Computed values

- ordered Hf0.5Zr0.5O2 [P2_1]: HSE06@PBE calculated energy band gap 5.7 eV
- In5GaP6 [P31m]: GLLB-SC calculated energy band gap 1.4 eV
- InAlPSb(11-20) slab [R3m], 8.5 Å thick film: HSE06@PBE calculated energy band gap 1.7 eV
- CaBiS2F [P4/nmm], 2D slab, thickness of 2 layers: PBEsol+D3(BJ) calculated energy band gap 0.4 eV
- orthorhombic GeS [Pnma], 2D slab, thickness of 2 layers: rev-vdW-DF2 calculated energy band gap 1.4 eV; vs experimental value: GeS (Pnma): band gap 1.6 eV (nanostructure, 60 layers, absorption edge)
- MoSSe [Pm], 2D slab, thickness of 2 layers: HSE06@PBE calculated energy band gap 1.5 eV; vs experimental value: MoSSe (P3m1): band gap 1.96 eV (film, 1 layer, 13 K, scanning tunnelling spectroscopy)
- SnGeSi4(010) slab [Imm2], H-terminated 8.0 Å slab: GLLB-SC calculated energy band gap 1.4 eV
- TiO2(B) [C2/m]: LAK calculated energy band gap 3.3 eV; vs experimental value: band gap 3.0 eV (TiO2 (B), n-type)
- γ-InSe [R3m]: HSE06@PBE calculated energy band gap 0.9 eV; vs experimental value: band gap 1.26 eV (γ, single crystal, 300 K, direct)
- GaSe [P-6m2]: HSE06@PBE calculated energy band gap 1.5 eV; vs experimental value: band gap 2.03 eV (300 K, quoted from Bube 1960)
- Pb4Hf2TiSnO12 [I4mm]: LAK calculated energy band gap 3.0 eV
- Ni3In2Bi2(110) slab [C2/m], 7.9 Å thick film: PBE calculated energy band gap 0.0 eV